Calculated properties

Q: What does PBEsol give for rhombohedral V2O3 (uniaxially strained by +2.4% along [0001]) (remark: doubtful)?
A: The lowest zone-center optical phonon frequency (negative if imaginary) is 230.8 cm⁻¹.

Task: estimate the WC result for Ni4Zn3Al (I4/mmm, tetragonal).
Answer: computed VBM–CBM gap 0.00 eV

Q: What does r²SCAN give for CaScTaAu2 (I-4m2)?
A: The computed VBM–CBM gap is 0.00 eV.

Q: What does MN12-SX give for Si4C3Ge (I-42m, tetragonal) (+1% [110] uniaxial strain, lateral dimensions fixed)?
A: The computed VBM–CBM gap is 0.91 eV.

Q: What does r²SCAN give for La3AuCu2 (P4/mmm, tetragonal)?
A: The average volume per atom is 25.2 Å³ per atom.

Task: estimate the r2SCAN+rVV10 result for Zr2PtS2Se4 (P3m1, trigonal).
Answer: average volume per atom 23.2 Å³ per atom

Task: estimate the r²SCAN result for La2Y2PSbBi2 (P2/m, monoclinic) (biaxial ε∥ = -2.4%, (100) plane).
Answer: lattice constant a 7.892 Å, b lattice parameter 4.331 Å, lattice parameter c 7.596 Å, ρ 6.939 g/cm^3, average nearest-neighbor distance 3.079 Å and minimum first-shell coordination distance d_min of La 3.005 Å

Task: estimate the PBEsol result for Rb2TlInO4 (P2/m, monoclinic) (biaxial ε∥ = +2%, (010) plane).
Answer: lowest zone-center optical phonon frequency (negative if imaginary) 65.74 cm⁻¹, mean clamped-ion dielectric constant 4.683 and zero-frequency electronic refractive index (directional average) 2.164

Task: estimate the HSE06 result for Ba5P4 (Cmce, orthorhombic).
Answer: computed min. direct gap 1.816 eV

Q: What does PBEsol give for CaTiN2 (P4/nmm) (remark: without LO-TO splitting)?
A: The highest optical phonon frequency at Γ is 834 cm⁻¹.

Q: What does r²SCAN give for Cr2ZnB (P6_3/mmc, hexagonal)?
A: The lowest zone-center optical phonon frequency (negative if imaginary) is 93.06 cm⁻¹.

Task: estimate the r²SCAN result for MgTiN2 (R-3m, rhombohedral) (biaxial ε∥ = +2%, (0001) plane).
Answer: strain energy per atom 13.18 meV per atom and mean biaxial stress (tension positive) 10.77 GPa

Task: estimate the vdW-DF2 result for LiZn2AlSe4 (I-42m, tetragonal).
Answer: hole eff. mass (directional harmonic avg.) 0.445 m_e

Task: estimate the AM05 result for YNiIn2 (Cmcm, orthorhombic).
Answer: average volume per atom 20.0 Å³ per atom
In the lab, it shows a volume of 20.52 Å³/atom (diffraction).

Q: What does PBEsol give for Rb2NaZrOF5 (I4mm, tetragonal) (remark: doubtful)?
A: The hole eff. mass (directional harmonic avg.) is 4.077 m_e.

Q: What does HSE06 give for thiogallate-type CdAl2Se4?
A: The computed VBM–CBM gap is 3.08 eV.
When it is measured, the band gap is 3.08 eV (13 K, optical energy gap).

Task: estimate the PET-OMat-S (machine-learned potential) result for La2Ag2SiSn (P3m1, trigonal).
Answer: C44 40.79 GPa, Poisson's ratio (Hill) 0.280, aggregate compressional wave velocity VP 3.933 km/s, shear sound speed (polycrystalline) 2.173 km/s and Debye temperature from elastic wave velocities 245.4 K

Q: What does AM05 give for Ca4As2BrI (R-3m)?
A: The conduction-band effective mass is 0.45 m_e.

Task: estimate the r²SCAN result for GaN (Cmc2_1, orthorhombic).
Answer: lattice constant a 3.189 Å, b lattice parameter 5.523 Å, lattice parameter c 5.194 Å, ρ 6.079 g/cm^3, average nearest-neighbor distance 1.949 Å and average nearest-neighbor distance around Ga (CN = 4) 1.951 Å
Measurements on GaN (zincblende, wurtzite) find a density of 6.1 g/cm³ (300 K).

Task: estimate the PBEsol result for rock-salt TaC (Fm-3m, cubic).
Answer: density of states N(E) averaged over approximately EF ± 0.2 eV 0.310 states/eV per atom, Fermi velocity averaged over the Fermi surface 9.601 10⁵ m/s, ħω_p (directional average) 8.303 eV and ρ × λ (directional average) 6.943 10⁻¹⁶ Ω m²
Experimentally, it has a plasma energy of 7.9 eV (fit to optical phase data).

Task: estimate the r²SCAN result for Y2ScSi6 (P6/mmm, hexagonal).
Answer: enthalpy of formation -0.49 eV/atom

Task: estimate the BEEF-vdW result for Li2ReBr4Cl2 (P-1, triclinic) (remark: not the ground state).
Answer: computed VBM–CBM gap 1.13 eV

Q: What does LDA give for In4GaAl3As8 (I-4m2) (remark: doubtful: it includes the strain energy of another functional's geometry)?
A: The enthalpy of formation is -0.30 eV/atom.

Q: What does HSE06 give for In2Si2S3O3 (P1)?
A: The lattice constant a is 5.534 Å, the b lattice parameter is 5.722 Å, the lattice parameter c is 6.152 Å, the ρ is 4.144 g/cm^3, the average nearest-neighbor distance is 1.909 Å and the minimum first-shell coordination distance d_min of Si is 1.628 Å.